First-principles data

Within r²SCAN, PdH (Fm-3m) is found to have a V/N of 8.7 Å³ per atom. Experiment gives it a volume of 8.12 Å³/atom (diffraction).
Within r2SCAN+rVV10, MnNbO4 (I4_1md) is found to have a V/N of 11.0 Å³ per atom.
Within GGA-PBE, Gd3C2Cl3 (P21/m) is found to have a V/N of 22.6 Å³ per atom.
Cs2RbMnF6 (I4/mmm) was studied in r2SCAN+U, where its V/N equals 19.6 Å³ per atom.
Within r²SCAN, ZrAs (Fm-3m) is found to have a V/N of 20.3 Å³ per atom. In the lab, ZrAs (P63/mmc) shows a volume of 20.16 Å³/atom (diffraction).
Au2Ga2Sb (P6_3/mmc) was studied in r²SCAN, where its V/N equals 21.0 Å³ per atom.
Ba2Ca4Br9Cl3 (Pm) was studied in GGA-PBE, where its V/N equals 36.4 Å³ per atom.
BiCuSeCl2 (Cmc2_1) was studied in r2SCAN+rVV10, where its V/N equals 23.0 Å³ per atom.
TcP (Pnma) was studied in r²SCAN, where its V/N equals 13.5 Å³ per atom.
LiTlS2 (Pna2_1) was studied in r2SCANh, where its V/N equals 23.7 Å³ per atom.
Within r²SCAN, smithsonite (ZnCO3) (R-3c) is found to have a V/N of 9.3 Å³ per atom. When ZnCO3 (R-3c) is measured, the volume is 9.39 Å³/atom (diffraction).
GaPSO7 (R3) was studied in r2SCAN0, where its V/N equals 12.7 Å³ per atom.
MnV2O7 (C2) was studied in r2SCAN+U, where its V/N equals 12.4 Å³ per atom.
Within GGA-PBE, CeIr2ZnSi (P4/nmm) is found to have a V/N of 17.7 Å³ per atom.
KNb4O6 (P4/mmm) was studied in r²SCAN, where its V/N equals 12.9 Å³ per atom. In the lab, KNb4O6 (P4/mmm) shows a volume of 12.86 Å³/atom (diffraction).
antifluorite Na2S (Fm-3m) was studied in r²SCAN, where its V/N equals 23.0 Å³ per atom. Experiment gives it a volume of 23.39 Å³/atom (diffraction).
Rb3Cu3Br5Cl3 (Pmmm) (no spin) was studied in r2SCAN+rVV10, where its V/N equals 27.0 Å³ per atom.
double perovskite Ba2YSbO6 (Fm-3m) was studied in HSE, where its V/N equals 14.9 Å³ per atom.
Within r2SCAN+U, K2CrSbF6 (R-3m) is found to have a V/N of 18.2 Å³ per atom.
Within GGA-PBE, Rb2Pd3S4 (Fmmm) is found to have a V/N of 26.1 Å³ per atom.
SrEuSe4 (P4/nbm) was studied in r²SCAN, where its V/N equals 27.0 Å³ per atom.
Within r²SCAN, BaFe2GeP (I4mm) is found to have a V/N of 20.4 Å³ per atom.
HfS2 (P6_3/mmc) was studied in HSE06+D3, where its V/N equals 21.2 Å³ per atom.
BaAu2Se2 (I4_1/amd) was studied in GGA-PBE, where its V/N equals 30.7 Å³ per atom.
V2SeBr3 (Ima2) was studied in r2SCAN+U, where its V/N equals 25.8 Å³ per atom.
SrZrF6 (P4_2/m) was studied in r²SCAN, where its V/N equals 15.2 Å³ per atom.
Within r2SCAN+rVV10, Mg2PoTe (I-42d) is found to have a V/N of 34.8 Å³ per atom.
Within r²SCAN, Fe2BrF5 (P4/mmm) is found to have a V/N of 16.4 Å³ per atom.
Within HSEsol, Li2MgAs2 (P-42_1m) is found to have a V/N of 20.0 Å³ per atom.
Ni2MnCl6 (C2/m) was studied in r2SCAN+U+rVV10, where its V/N equals 20.9 Å³ per atom.
Au3SI (R3m) was studied in rev-vdW-DF2, where its V/N equals 27.9 Å³ per atom.
Within r2SCAN+D4, (SOCl2)2(Cl2) (P-1) is found to have a V/N of 25.9 Å³ per atom.